HSE06@PBE gives rhombohedral germanium(II) telluride a calculated band gap of 0.64 eV. In the lab, GeTe (R3m) shows an optical gap of 0.5 eV. r2SCAN gives In3P2As (space group Pmm2) (+1% biaxial strain in the (001) plane) a volume per atom of 26.9 A^3/atom. TPSS predicts that In3GaSb4 (space group P3m1) has a calculated band gap of 0.00 eV. LDA predicts that ZrTiN2 (space group P-6m2) (remark: doubtful) has a mean magnitude of the group velocity on the Fermi surface of 4.406 10⁵ m/s. r2SCAN gives calcite-type gallium orthoborate an electron band mass of 0.57 m_0. CHGNet 0.3.0 (machine-learned potential) gives rock-salt titanium(III) nitride (space group Fm-3m) a volume per atom of 9.6 A^3/atom. In experiments on it, the volume is 9.49 Å³/atom (diffraction). PBE gives VAu4 (space group I4/m) (+2.4% biaxial strain in the (110) plane) a volume per atom of 17.5 A^3/atom. LAK gives Mg2HfZrSi2 (space group P-3m1) (remark: doubtful: it includes the strain energy of another functional's geometry) a ΔEf of -0.18 eV atom⁻¹. PET-MAD-S 1.6+D3(BJ) (machine-learned potential) predicts that PbZnSe2 (space group P3m1) has a ΔEf of -0.58 eV atom⁻¹. GW (G₀W₀@PBE) predicts that rock-salt CaTe (space group Fm-3m) (at 0.5 GPa) has a calculated band gap of 2.90 eV. Measurements on CaTe (Fm-3m) at ambient pressure find an optical gap of 4.1 eV. r2SCAN predicts that TiMoN2 (space group P-3m1) has a near-Fermi-level density of states (DOS, window half-width ≈ 0.2 eV) of 0.332 states/eV per atom. PBE predicts that rutile-type iridium(IV) oxide (-0.75% biaxial strain in the (001) plane) has a near-Fermi-level density of states (DOS, window half-width ≈ 0.2 eV) of 0.472 states/eV per atom.